Task: estimate the PBE+D3 result for VI2 [Pnma].
Answer: average volume per atom 29.6 Å³ per atom

Q: What does r2SCAN meta-GGA give for the lutetium nickel silicide Lu6Ni16Si7 [Fm-3m, no. 225]?
A: The average volume per atom is 13.2 Å³ per atom.

Task: estimate the r2SCAN meta-GGA result for the lithium copper oxide Li5CuO4 [C2/m, no. 12].
Answer: average volume per atom 9.4 Å³ per atom

Task: estimate the r2SCAN+rVV10 result for Li2CrI4 [C2/m].
Answer: average volume per atom 29.5 Å³ per atom

Q: What does DFT (PBE) give for double perovskite Cs2AgSbCl6 [Fm-3m]?
A: The average volume per atom is 31.9 Å³ per atom.
As measured, Cs2AgSbCl6 (Fm-3m) has a volume of 30.32 Å³/atom (213 K, diffraction).

Task: estimate the r2SCAN+U result for the lithium iron oxide Li3Fe2O5 [C2/m, no. 12].
Answer: average volume per atom 8.8 Å³ per atom

Q: What does r2SCAN meta-GGA give for the thorium vanadium nitride ThVN3 [Pm-3m, no. 221]?
A: The average volume per atom is 11.4 Å³ per atom.

Task: estimate the HSE06 hybrid DFT result for the lithium copper telluride LiCuTe [P4/nmm, no. 129].
Answer: average volume per atom 19.3 Å³ per atom

Task: estimate the r2SCAN meta-GGA result for Mg4Mn2GeO8 [I4/mmm].
Answer: average volume per atom 10.4 Å³ per atom

Q: What does HSE06 hybrid DFT give for TlMo3S3 [P63/m]?
A: The average volume per atom is 21.6 Å³ per atom.

Task: estimate the r2SCAN meta-GGA result for the rubidium manganese oxide RbMn4O8 [C2/m, no. 12].
Answer: average volume per atom 10.8 Å³ per atom

Q: What does r2SCAN+rVV10 give for the cesium rubidium gold phosphide CsRb2Au3P2 [R-3m, no. 166]?
A: The average volume per atom is 28.9 Å³ per atom.

Q: What does r2SCAN meta-GGA give for CH3NH3GeCl3 [R3m, no. 160]?
A: The average volume per atom is 15.2 Å³ per atom.

Task: estimate the DFT (PBE) result for the Zr-Ir-Sn compound ZrIrSn [P-62c, no. 190].
Answer: average volume per atom 19.5 Å³ per atom
Experiment gives ZrIrSn (P-62m) a volume of 18.88 Å³/atom (diffraction).

Task: estimate the DFT (PBE) result for RhIr3PbB4 [P-1].
Answer: average volume per atom 13.1 Å³ per atom

Q: What does DFT (PBE) give for gadolinium monosilicide [Pnma, no. 62]?
A: The average volume per atom is 22.3 Å³ per atom.
As measured, it has a volume of 22.12 Å³/atom (diffraction).

Task: estimate the r2SCAN meta-GGA result for the titanium vanadium nitride TiVN2 [Fd-3m, no. 227].
Answer: average volume per atom 9.3 Å³ per atom

Q: What does r2SCAN+rVV10 give for the rubidium telluride RbTe [Pbam, no. 55]?
A: The average volume per atom is 38.6 Å³ per atom.

Q: What does r2SCAN meta-GGA give for Mg2SiS4 [I-4]?
A: The average volume per atom is 22.3 Å³ per atom.

Q: What does r2SCAN meta-GGA give for HfNi4B4 [P42/nmc] (no spin)?
A: The average volume per atom is 9.3 Å³ per atom.

Task: estimate the r2SCAN meta-GGA result for NiLaAsO [P4/nmm, no. 129].
Answer: average volume per atom 17.4 Å³ per atom

Q: What does r2SCAN meta-GGA give for the Zr-Rh-Bi compound ZrRhBi [F-43m, no. 216]?
A: The average volume per atom is 21.9 Å³ per atom.

Task: estimate the r2SCAN+rVV10 result for K4FeO3 [R3].
Answer: average volume per atom 20.0 Å³ per atom

Task: estimate the r2SCAN meta-GGA result for Rb2Sr2Ir2O9 [P-3m1].
Answer: average volume per atom 14.5 Å³ per atom

Task: estimate the r2SCAN meta-GGA result for AgBiO2 [R-3m].
Answer: average volume per atom 18.4 Å³ per atom

Q: What does r2SCAN meta-GGA give for the zirconium mercury fluoride Zr4HgF2 [P-3m1, no. 164]?
A: The average volume per atom is 19.5 Å³ per atom.

Task: estimate the r2SCAN meta-GGA result for LiAg2VO4 [I-42m].
Answer: average volume per atom 13.2 Å³ per atom

Task: estimate the r2SCAN meta-GGA result for the titanium tungsten iron boride TiWFe2B2 [P-62m, no. 189] (NM calculation).
Answer: average volume per atom 10.1 Å³ per atom

Q: What does r2SCAN+rVV10 give for Zr2Se3Br [P-3m1, no. 164]?
A: The average volume per atom is 25.4 Å³ per atom.

Q: What does r2SCAN+rVV10 give for NaKAs2Te2O12 [P312, no. 149]?
A: The average volume per atom is 13.2 Å³ per atom.

Task: estimate the r2SCAN+U+rVV10 result for the cesium lithium molybdenum chloride Cs2LiMoCl6 [R-3, no. 148].
Answer: average volume per atom 27.5 Å³ per atom

Task: estimate the r2SCAN meta-GGA result for KTiTaO5 [P21/m].
Answer: average volume per atom 15.2 Å³ per atom